{"formula": "tetragonal FeNb5", "sg": "P4/mmm, No. 123", "case": "+1.6% biaxial strain in the (001) plane", "xc": "DFT (LDA)", "volume [Å³ per atom]": 16.4}
{"formula": "HfZrRuZn", "sg": "I4/mmm", "xc": "HISS", "bulk modulus [GPa]": 160}
{"formula": "tetragonal Al2ZrGe", "sg": "I4/mmm, No. 139", "xc": "DFT-PBEsol", "volume [Å³ per atom]": 17.1}
{"formula": "cubic ZnCs2GeCl6", "sg": "Fm-3m, No. 225", "xc": "r2SCAN+SOC", "remark": "doubtful: the cell's symmetry or starting geometry may have kept it from a lower structure", "volume [Å³ per atom]": 27.3}
{"formula": "BaZnSi", "sg": "P63/mmc", "xc": "DFT-HSE06", "calculated band gap [eV]": 0.00}
{"formula": "chalcopyrite silver indium telluride", "xc": "DFT-r2SCAN", "volume [Å³ per atom]": 34.1, "lab value": "volume = 33.02 Å³/atom (diffraction)"}
{"formula": "tetragonal CuAgHf2", "sg": "P4mm, No. 99", "xc": "DFT (LDA)", "calculated band gap [eV]": 0.00}
{"formula": "trigonal CdZnFr2I6", "sg": "P-3m1, No. 164", "xc": "PET-MAD-S 1.6 (machine-learned potential)", "bulk modulus [GPa]": 13}
{"formula": "tetragonal scheelite BiVO4", "sg": "I41/a", "case": "+2% biaxial strain in the (001) plane", "xc": "DFT-PBEsol", "volume [Å³ per atom]": 12.8, "lab value": "unstrained BiVO4 (Pbcn): volume = 13.46 Å³/atom (diffraction)"}
{"formula": "rhombohedral Sr2TeBr2", "sg": "R-3m, No. 166", "case": "+2.25% uniaxial strain along [0001]", "xc": "HSE06+D3", "calculated smallest direct gap [eV]": 3.997, "energy relative to the unstrained cell [meV/atom]": 0.615, "uniaxial stress, positive in tension [GPa]": 0.264}
{"formula": "monoclinic Al2Mo3Ti2Ta", "sg": "C2, No. 5", "xc": "r2SCAN+D3(BJ)-ATM", "formation energy [eV per atom]": -0.26}
{"formula": "Rh2Sb", "sg": "Fm-3m", "xc": "LAK", "density of states within about 0.2 eV of the Fermi level [states/eV per atom]": 0.438, "mean Fermi velocity [10⁵ m/s]": 6.911}
{"formula": "CoIrSi4", "sg": "R-3m", "xc": "DFT-PBEsol", "density of states within about 0.2 eV of the Fermi level [states/eV per atom]": 0.339, "shear modulus (Hill average) [GPa]": 46.22, "Young's modulus (Hill average) [GPa]": 128.1, "elastic constant C11 [GPa]": 245.7, "elastic constant C12 [GPa]": 144.6, "elastic constant C13 [GPa]": 162.6}
{"formula": "orthorhombic RhHfSi2", "sg": "Pmn21, No. 31", "xc": "DFT-r2SCAN", "electron-phonon coupling constant λ": 0.788, "electrons' mean free path at 300 K [nm]": 3.037}
{"formula": "CdPbO3", "sg": "R-3", "xc": "DFT-PBEsol", "bulk modulus [GPa]": 125}
{"formula": "cubic IrRuTiMg", "sg": "F-43m, No. 216", "case": "-1% biaxial strain in the (111) plane", "xc": "DFT-r2SCAN", "volume [Å³ per atom]": 14.4}